First-principles data

Br substituting for S (6-fold site) in a sheet of GeBi2S2Te2 (1 in every 8 substituted) was studied in GGA-PBEsol, where its unit cell dimension a equals 4.118 Å, its vertical distance between the top and bottom atoms equals 10.64 Å, its average distance from the dopant site to its 6 nearest neighbors equals 3.134 Å and its change in the in-plane area per atom equals 1.359 %. VTaLi2O6 [R3] was studied in DFT-LDA, where its unit cell dimension a equals 4.983 Å, its cell parameter along the c axis equals 13.35 Å, its ρ_calc equals 5.930 g/cm³, its mean distance to the closest neighbouring atom equals 1.848 Å and its average distance between Li and its 3 nearest neighbours equals 2.009 Å. Within GGA-PBE, Mo5W2 [C2/m] is found to have a unit cell dimension a of 9.514 Å, a lattice parameter b of 4.474 Å, a cell parameter along the c axis of 5.252 Å, a ρ_calc of 12.65 g/cm³, a mean distance to the closest neighbouring atom of 2.739 Å and an angle between the a and c axes of the conventional cell of 95.69 degrees. Si4CGe3 [P1] was studied in DFT-LDA, where its unit cell dimension a equals 3.669 Å, its lattice parameter b equals 6.365 Å and its cell parameter along the c axis equals 6.385 Å. Ti5Hf2N7 [C2/m] was studied in r2SCAN meta-GGA, where its unit cell dimension a equals 13.40 Å, its lattice parameter b equals 3.064 Å, its cell parameter along the c axis equals 7.515 Å and its angle between the a and c axes of the conventional cell equals 112.4 degrees. In the lab, MgH2 (P42/mnm) shows a = 4.517, c = 3.022 Å (rutile, tetragonal, 300 K, synchrotron powder XRD) and a density of 1.45 g/cm³. alpha-MgH2 [P42/mnm] was studied in r2SCAN meta-GGA, where its unit cell dimension a equals 4.484 Å, its cell parameter along the c axis equals 2.997 Å, its ρ_calc equals 1.451 g/cm³, its mean distance to the closest neighbouring atom equals 1.932 Å and its smallest interatomic separation equals 1.932 Å. Br substituting for Te (next to 3 Mn) in MnBi2Te4 [R-3m] (1 in 16) was studied in PBE+D3(BJ), where its unit cell dimension a equals 4.271 Å, its cell parameter along the c axis equals 40.35 Å, its average distance from the dopant site to its 3 nearest neighbors equals 2.912 Å and its relative change in volume per atom equals -0.400 %. Within r²SCAN+D3(BJ), AlSe [C2/m] is found to have a unit cell dimension a of 10.13 Å, a lattice parameter b of 3.751 Å and a cell parameter along the c axis of 5.731 Å. Measurements on InP (F-43m) find a = 5.869 Å (cubic) and a density of 4.83 g/cm³ (sphalerite). InP was studied in GGA-PBE, where its unit cell dimension a equals 5.959 Å, its ρ_calc equals 4.577 g/cm³, its mean distance to the closest neighbouring atom equals 2.580 Å and its average distance between In and its 4 nearest neighbours equals 2.580 Å. Ga substituting for Si (site 2 of 2) in GeSi3O8 [C2/m] (1 in 9) was studied in DFT-LDA, where its unit cell dimension a equals 8.500 Å, its lattice parameter b equals 5.487 Å, its cell parameter along the c axis equals 4.249 Å, its average distance from the dopant site to its 6 nearest neighbors equals 1.911 Å and its relative change in volume per atom equals 2.278 %. LiMgP [P-62m] was studied in GGA-PBE, where its unit cell dimension a equals 6.548 Å, its cell parameter along the c axis equals 3.854 Å, its ρ_calc equals 2.166 g/cm³, its mean distance to the closest neighbouring atom equals 2.563 Å and its smallest interatomic separation equals 2.497 Å. Si substituting for Ga in GaFe [Pm-3m] (1 in every 16 substituted) was studied in r2SCAN meta-GGA, where its unit cell dimension a equals 2.933 Å, its average distance from the dopant site to its 8 nearest neighbors equals 2.379 Å and its relative change in volume per atom equals -0.265 %. Pb substituting for Ti (site 2 of 2) in ordered Hf0.25Ti0.75N [Cmmm] (16.7% Pb doping) was studied in r2SCAN meta-GGA, where its unit cell dimension a equals 6.275 Å, its lattice parameter b equals 8.907 Å, its cell parameter along the c axis equals 3.176 Å, its average distance from the dopant site to its 6 nearest neighbors equals 2.336 Å and its relative change in volume per atom equals 10.19 %. P substituting for O (site 2 of 3) in CO2 [Ima2] (6.25% P doping) was studied in GGA-PBEsol, where its unit cell dimension a equals 8.564 Å, its lattice parameter b equals 6.779 Å, its cell parameter along the c axis equals 4.029 Å, its average distance from the dopant site to its 2 nearest neighbors equals 1.877 Å and its relative change in volume per atom equals 5.117 %. Within GGA-PBE, La substituting for Sr in Sr2HfRuO6 [C2/m] (1 in 8) is found to have a unit cell dimension a of 9.864 Å, a lattice parameter b of 5.701 Å, a cell parameter along the c axis of 5.751 Å, an average distance from the dopant site to its 12 nearest neighbors of 2.814 Å and a relative change in volume per atom of 0.107 %. Measurements on SrHfO3 (orthorhombic perovskite, Pnma) find a density of 7.6 g/cm³. Within GGA-PBEsol, tetragonal SrHfO3 [I4/mcm] is found to have a unit cell dimension a of 5.708 Å, a cell parameter along the c axis of 8.250 Å, a ρ_calc of 7.763 g/cm³, a mean distance to the closest neighbouring atom of 2.170 Å and a smallest interatomic separation of 2.063 Å. Within r2SCAN meta-GGA, Bi substituting for Te (next to 2 Mo and 1 Re) in ReMoS2Te2 [Imm2] (25% Bi doping) is found to have a unit cell dimension a of 7.017 Å, a lattice parameter b of 7.491 Å, a cell parameter along the c axis of 10.34 Å, an average distance from the dopant site to its 3 nearest neighbors of 2.983 Å and a relative change in volume per atom of 1.862 %. Sb substituting for Nb in ordered Ta0.5Nb0.5C [P-6m2] (1 in every 8 substituted) was studied in r2SCAN meta-GGA, where its unit cell dimension a equals 3.699 Å, its cell parameter along the c axis equals 4.470 Å, its average distance from the dopant site to its 5 nearest neighbors equals 2.187 Å and its relative change in volume per atom equals 1.103 %. GaZn17Se3S6Te9 [Cm] was studied in GGA-PBEsol, where its unit cell dimension a equals 15.11 Å, its lattice parameter b equals 12.30 Å and its cell parameter along the c axis equals 9.735 Å. In the lab, NiRbCl3 (P63/mmc) shows a = 6.955, c = 5.906 Å (diffraction). NiRbCl3 [P6_3/mmc] was studied in GGA-PBEsol, where its unit cell dimension a equals 6.875 Å and its cell parameter along the c axis equals 5.811 Å. Within GGA-PBEsol, Fe3InO6 [R3] is found to have a unit cell dimension a of 5.053 Å and a cell parameter along the c axis of 13.08 Å. Within GGA-PBE, NiIn2 [I4/mcm] is found to have a unit cell dimension a of 6.450 Å, a cell parameter along the c axis of 5.528 Å, a ρ_calc of 8.329 g/cm³, a mean distance to the closest neighbouring atom of 2.752 Å and a smallest interatomic separation of 2.752 Å. ordered Ge0.5Si0.5O2 [F222] was studied in GGA-PBE, where its unit cell dimension a equals 4.927 Å, its lattice parameter b equals 9.813 Å, its cell parameter along the c axis equals 15.24 Å, its ρ_calc equals 2.970 g/cm³, its mean distance to the closest neighbouring atom equals 1.665 Å and its average distance between Ge and its 4 nearest neighbours equals 1.752 Å. Within GGA-PBE, CoFeLa2Si2 [P-4m2] is found to have a unit cell dimension a of 4.032 Å and a cell parameter along the c axis of 7.393 Å.